DFT results

When InGaAlN<sub>3</sub> (space group Cm) is calculated with PET-OMat-S (machine-learned potential), the volume is 12.6 Å³ per atom.
We ran r²SCAN on ZnSnAsP (space group Cc) and found that its shear modulus (Hill average) is 39.56 GPa, its Young's modulus (Hill average) is 99.35 GPa, its Poisson's ratio (Hill average) is 0.256, its longitudinal speed of sound in a polycrystal is 4.890 km/s, its transverse speed of sound in a polycrystal is 2.802 km/s and its elastic Debye temperature is 321.8 K.
In experiments on undoped Si3N4 (c (cubic), Fd-3m), the band gap is 4.8 eV. When a neutral N interstitial in beta-Si3N4 (space group P63/m) (28-atom cell) is calculated with PBE+D3(BJ), the calculated widest gap near the Fermi level is 2.066 eV and the calculated gap between filled and empty levels is 0.688 eV.
We ran vdW-DF-C09 on the (010) face of Zr<sub>2</sub>NiZnAl<sub>2</sub> (space group C2/m) (5.7 Å film) and found that its density of states within about 0.2 eV of the Fermi level is 0.830 states/eV per atom.
We ran GGA-PBE on a neutral C interstitial in Zr2TaNbN4 (space group P-6m2) (32-atom cell) and found that its density of states within about 0.4 eV of the Fermi level is 0.346 states/eV per atom.
When the Bi<sub>Li</sub> defect in LiPt<sub>2</sub> (space group Fd-3m) (25% Bi) is calculated with GGA-PBEsol, the density of states within about 0.4 eV of the Fermi level is 0.489 states/eV per atom.
When L12 PtCu<sub>3</sub> is calculated with GGA-PBEsol (remark: doubtful), the mean Fermi velocity is 5.194 10⁵ m/s.
As measured, SnSe (orthorhombic (GeS-type, Pnma)) has an ionisation energy of 4.92 eV ((100) face, XPS secondary cut-off). We ran HSE on the (001) face of rock-salt SnSe (space group Fm-3m) (17.8 Å film) and found that its ionization energy is 4.14 eV.